{"compound": "Cu7 V1", "space_group": "Fm-3m, cubic", "method": "LDA", "density of states within about 0.2 eV of the Fermi level [states/eV per atom]": 0.702, "spin polarisation near the Fermi level [%]": 31.06, "largest spin moment on one atom [μB]": 1.870}
{"compound": "Ag2 Ba1 Ge1 S1 Se3", "space_group": "Cm, monoclinic", "system": "(010) biaxial strain, ε∥ = +1.5%, ε⊥ = 0", "method": "PBEsol", "density of states within about 0.2 eV of the Fermi level [states/eV per atom]": 0.012, "energy relative to the unstrained cell [meV/atom]": 3.362, "mean in-plane stress, positive in tension [GPa]": 1.457}
{"compound": "ordered RhIn0.25Al0.75", "space_group": "P4/mmm, tetragonal", "method": "LDA", "density of states within about 0.2 eV of the Fermi level [states/eV per atom]": 0.351}
{"compound": "Ga1 Hf2 Mn3", "space_group": "R-3m, rhombohedral", "system": "P = 5 GPa", "method": "r²SCAN", "density of states within about 0.2 eV of the Fermi level [states/eV per atom]": 0.762}
{"compound": "Cr1 O2 Zn1", "space_group": "R-3m, rhombohedral", "method": "LDA", "density of states within about 0.2 eV of the Fermi level [states/eV per atom]": 0.334, "mean Fermi velocity [10⁵ m/s]": 3.773, "spin polarisation near the Fermi level [%]": 47.94, "largest spin moment on one atom [μB]": 2.603}
{"compound": "Au1 Ca1 Ga2 Pd1", "space_group": "I-4m2, tetragonal", "system": "P = 2.5 GPa", "method": "PBEsol", "density of states within about 0.2 eV of the Fermi level [states/eV per atom]": 0.479}
{"compound": "Sc5BiSe4", "space_group": "Immm", "system": "+0.5% biaxial strain in the (001) plane", "method": "r²SCAN", "density of states within about 0.2 eV of the Fermi level [states/eV per atom]": 0.563, "energy relative to the unstrained cell [meV/atom]": 0.508, "mean in-plane stress, positive in tension [GPa]": 0.719}
{"compound": "Bi2 Ge1 Se4", "space_group": "R-3m, rhombohedral", "method": "LDA", "density of states within about 0.2 eV of the Fermi level [states/eV per atom]": 0.431}
{"compound": "Au5 Cu3", "space_group": "I4mm, tetragonal", "system": "P = 2 GPa", "method": "r2SCAN+SOC", "density of states within about 0.2 eV of the Fermi level [states/eV per atom]": 0.270}
{"compound": "C2 Si1 Zr1", "space_group": "Pmm2, orthorhombic", "method": "MS2", "density of states within about 0.2 eV of the Fermi level [states/eV per atom]": 0.403}
{"compound": "Au5 Mn2 Sb1", "space_group": "I4/mmm, tetragonal", "method": "r2SCAN+rVV10", "density of states within about 0.2 eV of the Fermi level [states/eV per atom]": 0.363, "largest spin moment on one atom [μB]": 4.315}
{"compound": "Al1 Au3 Mn1", "space_group": "P21/m, monoclinic", "method": "r2SCAN+rVV10", "density of states within about 0.2 eV of the Fermi level [states/eV per atom]": 0.260, "spin polarisation near the Fermi level [%]": -9.35, "largest spin moment on one atom [μB]": 4.211}
{"compound": "ordered LaAs0.8Sb0.2", "space_group": "I4/mmm, tetragonal", "system": "ε_biax = +0.75% in the (001) plane", "method": "r²SCAN", "density of states within about 0.2 eV of the Fermi level [states/eV per atom]": 0.051, "energy relative to the unstrained cell [meV/atom]": 1.667, "mean in-plane stress, positive in tension [GPa]": 1.159}
{"compound": "L10 CoPt", "space_group": "P4/mmm, tetragonal", "system": "+0.5% uniaxial deformation along [001]", "method": "r²SCAN", "density of states within about 0.2 eV of the Fermi level [states/eV per atom]": 0.747, "mean Fermi velocity [10⁵ m/s]": 4.562, "spin polarisation near the Fermi level [%]": -59.89, "largest spin moment on one atom [μB]": 2.164, "energy relative to the unstrained cell [meV/atom]": 0.244, "uniaxial stress, positive in tension [GPa]": 1.224, "experimental value": "CoPt (P4/mmm): ordered moment = 1.7 μB (for Co, on a powder)"}
{"compound": "Ga2 Mg3 Pd4", "space_group": "P-3m1, trigonal", "method": "LDA", "density of states within about 0.2 eV of the Fermi level [states/eV per atom]": 0.371}
{"compound": "Mn2 Nb1 S6", "space_group": "C2/m, monoclinic", "method": "PBEsol+SOC", "density of states within about 0.2 eV of the Fermi level [states/eV per atom]": 0.417, "largest spin moment on one atom [μB]": 2.653, "largest orbital moment on one atom, in size [μB]": 0.003}
{"compound": "Sc4 Se3 Sn1", "space_group": "Cmmm, orthorhombic", "system": "ε_biax = -0.75% in the (010) plane", "method": "rMS-RPBEl", "density of states within about 0.2 eV of the Fermi level [states/eV per atom]": 0.432}
{"compound": "C2 Ga1 Ge1 Mo4", "space_group": "P-6m2, hexagonal", "system": "-3% uniaxial deformation along [0001]", "method": "LDA", "density of states within about 0.2 eV of the Fermi level [states/eV per atom]": 0.529}
{"compound": "VSe", "space_group": "P63/mmc", "system": "+2% biaxial strain in the (0001) plane", "method": "r²SCAN", "remark": "not the ground state; doubtful: the average over energy may be far from the value at the Fermi level itself, and can even change the other way", "density of states within about 0.2 eV of the Fermi level [states/eV per atom]": 0.095}
{"compound": "N4 Ti3 V1", "space_group": "Cmmm, orthorhombic", "system": "ε_biax = -0.75% in the (001) plane", "method": "rMS-RPBEl", "density of states within about 0.2 eV of the Fermi level [states/eV per atom]": 0.471, "energy relative to the unstrained cell [meV/atom]": 2.260, "mean in-plane stress, positive in tension [GPa]": -4.671}
{"compound": "Ge1 N1 Sc3", "space_group": "Pm-3m, cubic", "system": "P = 12 GPa", "method": "WC", "density of states within about 0.2 eV of the Fermi level [states/eV per atom]": 0.528}
{"compound": "D022 TaPd3", "space_group": "I4/mmm, tetragonal", "system": "ε_biax = +0.5% in the (110) plane", "method": "MS-PBEl", "density of states within about 0.2 eV of the Fermi level [states/eV per atom]": 0.343, "mean Fermi velocity [10⁵ m/s]": 5.424}
{"compound": "ζ′-Au5Sn", "system": "strained +3% in shear between [0001] and [1-100]", "method": "r²SCAN", "density of states within about 0.2 eV of the Fermi level [states/eV per atom]": 0.269, "shear stress [GPa]": 0.882}
{"compound": "Fe3 Ga4 Mn1", "space_group": "P4/mmm, tetragonal", "system": "at the lattice parameters of MnFe3Al4", "method": "LDA", "density of states within about 0.2 eV of the Fermi level [states/eV per atom]": 0.973, "spin polarisation near the Fermi level [%]": -58.52, "largest spin moment on one atom [μB]": 1.998, "magnetocrystalline anisotropy (positive for an easy axis) [meV/atom]": 0.039, "magnetocrystalline anisotropy per volume (positive for an easy axis) [MJ/m³]": 0.546, "orbital moment of the most magnetic element [μB]": 0.044}
{"compound": "ordered TaW0.5Mo2.5", "space_group": "I4/mmm, tetragonal", "method": "MS-PBEl", "density of states within about 0.2 eV of the Fermi level [states/eV per atom]": 0.481}
{"compound": "As2 Sc3 Se1", "space_group": "P-3m1, trigonal", "system": "+1.5% uniaxial deformation along [11-20]", "method": "LDA", "density of states within about 0.2 eV of the Fermi level [states/eV per atom]": 0.285, "energy relative to the unstrained cell [meV/atom]": 1.741, "uniaxial stress, positive in tension [GPa]": 2.011}
{"compound": "Au3 Ca2 P1", "space_group": "R-3m, rhombohedral", "system": "at the lattice parameters of Ca2Rh3P", "method": "PBEsol", "density of states within about 0.2 eV of the Fermi level [states/eV per atom]": 0.344}
{"compound": "Ag2 Ba1 Bi4", "space_group": "Cmmm, orthorhombic", "method": "rev-vdW-DF2", "remark": "doubtful", "density of states within about 0.2 eV of the Fermi level [states/eV per atom]": 0.470}
{"compound": "Cu1 Mn2 Ni1 Se4", "space_group": "P-42m, tetragonal", "method": "optB88-vdW", "density of states within about 0.2 eV of the Fermi level [states/eV per atom]": 0.501, "spin polarisation near the Fermi level [%]": 93.79, "largest spin moment on one atom [μB]": 3.426}
{"compound": "Sn1 Te4 Y4", "space_group": "C2/m, monoclinic", "method": "LDA", "density of states within about 0.2 eV of the Fermi level [states/eV per atom]": 0.135}
{"compound": "C3 Mo2 Y2", "space_group": "C2/m, monoclinic", "method": "TPSS", "density of states within about 0.2 eV of the Fermi level [states/eV per atom]": 0.304}
{"compound": "Bi2 La1 Mg1 Ni2", "space_group": "P-3m1, trigonal", "method": "SCAN", "density of states within about 0.2 eV of the Fermi level [states/eV per atom]": 0.530}